DFT results

At the MS2 level, monoclinic ordered ZrSn0.5Ge0.5SiN4 [#6] shows an electron band mass of 0.55 m_0.
According to DFT-PBEsol, the (001) surface of rock-salt SnTe [Fm-3m] (9.4 Å film) has an average nearest-neighbor distance of 3.043 Å, a z_max − z_min of the slab's atomic positions of 6.163 Å and a shortest interatomic distance of 3.005 Å.
According to DFT-PBE, a neutral vacancy on the N sublattice (site 1 of 4) in trigonal ordered In0.25Ga0.75N [#156] (32-atom cell) has a computed widest DOS gap near the Fermi level E_F of 1.445 eV and a computed energy separation between the highest filled and lowest empty states of 0.000 eV. Measurements on In0.25Ga0.75N (alloy, P63mc) find a band gap of 2.55 eV (film, 105 nm, 295 K, optical transmission).
According to DFT-PBE, the (001) CrB-type nickel monoboride surface (8.9 Å film) (remark: doubtful: it includes the strain energy of another functional's geometry) has a surface energy γ of 2.45 J m⁻².
At the DFT (LDA) level, a sheet of WMoTe4 [C2/m] (1 layer) shows a hole conductivity effective mass (directional harmonic mean) of 0.551 m_0.
At the AM05 level, HfSnGe3SiN8 [Pm] shows an electron band mass of 0.29 m_0.
At the r²SCAN+rVV10 level, a 2D sheet of monoclinic ordered MoS1.5Se0.5 [#11] (3 layers) shows a cleavage energy of 0.38 J m⁻².
According to DFT-PBEsol, C substituting for N (3-fold site) in Sr6GaN5 [P63/mcm] (1 in 10) has a total spin moment per cell of 1 Bohr magnetons and a maximum spin magnetic moment on a single atom of 0.305 Bohr magnetons.